Calculated properties

Task: estimate the optB86b-vdW result for Si2Te (Pmmn).
Answer: density 4.10 g/cm³, energy above competing phases 102 meV/atom and states at Fermi level 0.14 per eV per atom

Task: estimate the r2SCAN meta-GGA result for the Co2HfGa (210) surface (Fm-3m).
Answer: surface energy 2.53 J/m²

Task: estimate the r2SCAN meta-GGA result for NaHf2N3 (P-3m1).
Answer: bulk modulus 146 GPa

Task: estimate the HSE06 hybrid DFT result for strontium thioaluminate (Cccm).
Answer: calculated band gap 5.00 eV

Task: estimate the DFT (PBEsol) result for the calcium copper ruthenate (211) surface (Im-3).
Answer: surface energy 1.39 J/m²

Q: What does derived from HSE06, and from the study of self-trapping (r²SCAN, with the carrier's self-interaction removed), with any spin-orbit correction give for MgGeTeO6 (P312)?
A: The calculated band gap, with any spin-orbit shift, less the depth of the self-trapped electron's level is 3.17 eV.

Q: What does r2SCAN meta-GGA give for CaY4Zn5 (P4/mmm)?
A: The calculated band gap is 0.00 eV.

Q: What does r2SCAN meta-GGA give for LaMg11Ni (C2/m)?
A: The volume is 22.3 Å³ per atom.

Q: What does r²SCAN, without spin-orbit coupling, over all directions give for tungsten dinitride (P6422)?
A: The electron effective mass is 0.31 electron masses.

Q: What does r2SCAN meta-GGA give for the neutral v_O defect in Ru2O5 (C2/c) (O-rich conditions)?
A: The formation energy is 2.44 eV.

Task: estimate the r2SCAN meta-GGA result for Ti3Al (P63/mmc).
Answer: shear modulus 65 GPa and Young's modulus 166 GPa
Measurements on it find a shear modulus of 59 GPa and a Young's modulus of 145 GPa (polycrystal, 298 K, stoichiometric binary).

Q: What does r²SCAN+rVV10 give for La3AcO4Cl4 (Pmm2)?
A: The volume is 19.8 Å³ per atom.

Q: What does r²SCAN+rVV10 give for SrY2O4 (Pnma)?
A: The density is 5.40 g/cm³, the energy above competing phases is -20 meV/atom and the cohesive energy is 6.84 eV/atom.
As measured, it has a density of 5.28 g/cm³ (polycrystal, 298 K, 98.8% dense, geometric measurement).

Task: estimate the r2SCAN meta-GGA result for the Nb3Si (310) surface (I-4).
Answer: surface energy 2.36 J/m²

Q: What does r²SCAN+rVV10 give for the neutral v_Ag defect in AgZnGaS3 (I-42d)?
A: The change of the net moment by a vacancy is 0.00 μB.

Q: What does r2SCAN meta-GGA give for LiCuIn4 (I4/mcm)?
A: The formation energy is -0.12 eV per atom.